Computed values

At the DFT-HSE06 level, FePtNi14 (Amm2) (-0.75% biaxial strain in the (100) plane) shows a calculated band gap of 0.0 eV.

At the PBEsol+U+D3 level, CuLuO2 (#194) shows a calculated band gap of 2.6 eV.

At the DD-r2SCANH level, C16H48Ge4In2P2 (P-1) shows a calculated band gap of 6.4 eV.

According to M06, Ca2SiO4 (#11) has a calculated band gap of 7.1 eV.

According to DFT-r2SCAN, ZnPt5Fe2 (#139) (spins alternating (100) planes) has a calculated band gap of 0.0 eV.

At the DFT-PBEsol level, 15R-ZnS (+0.75% shear strain between [1-100] and [11-20]) shows a calculated band gap of 2.1 eV. As measured, ZnS (phase not stated) has a band gap of 3.8 eV (n-type).

According to DD-PBE0, O (Cmcm) (started as P-1) has a calculated band gap of 1.9 eV.

According to DFT-PBEsol, BiK2RbCs3As (#156) has a calculated band gap of 0.0 eV.

At the PBEsol+SOC level, UGa2 (P6/mmm) shows a calculated band gap of 0.0 eV. Experimentally, UGa2 (P6/mmm) has a band gap of 0 eV (metallic, no gap).

At the GW (G0W0@PBEsol) level, AlB2 (#191) (-2% uniaxial strain along [1-100]) shows a calculated band gap of 0.0 eV.

According to BLYP, Cd3BeS2Se2 (#160) has a calculated band gap of 0.9 eV.

At the DFT-HSE06 level, CrS (#194) (+1.2% biaxial strain in the (0001) plane) shows a calculated band gap of 0.0 eV.

According to DFT-HSE06, CdFe3N4 (Pc) (on the lattice of MnFe3N4) has a calculated band gap of 0.0 eV.

At the DFT (LDA) level, Ni3Ir8 (#12) (at 5 GPa) shows a calculated band gap of 0.0 eV.

At the vdW-DF level, PdCo (#51) (+3% biaxial strain in the (001) plane) shows a calculated band gap of 0.0 eV. When unstrained Pd0.5Co0.5 (alloy) is measured, the band gap is 0 eV (metallic, no gap).

At the MS2 level, GeSe (#194) (at 0.5 GPa) shows a calculated band gap of 0.0 eV. When GeSe (orthorhombic, Pnma) at ambient pressure is measured, the band gap is 1.16 eV.

At the rev-vdW-DF2 level, Cl (#64) (at 6 GPa) shows a calculated band gap of 1.9 eV.

At the revTPSS level, Mg2CdSn3O6 (Cm) shows a calculated band gap of 1.5 eV.

According to HSEsol, WTeO6 (#148) has a calculated band gap of 3.3 eV.

At the DFT-HSE06 level, ZnO2 (#205) shows a calculated band gap of 4.5 eV. Experimentally, ZnO2 (Pa-3) has a band gap of 4.6 eV (nanostructure, optical absorption).

At the DFT-HSE06 level, In5Ni2Zr (#139) shows a calculated band gap of 0.0 eV.

At the DFT-r2SCAN level, Ga2Ba3O6 (#167) shows a calculated band gap of 3.2 eV.

At the SOGGA level, BeHg2PbTe4 (#160) (remark: doubtful: the gap is so narrow that the bands may be crossed or inverted) shows a calculated band gap of 0.1 eV.

According to HSE06@PBE, an isolated sheet of SnSe has a calculated band gap of 1.1 eV.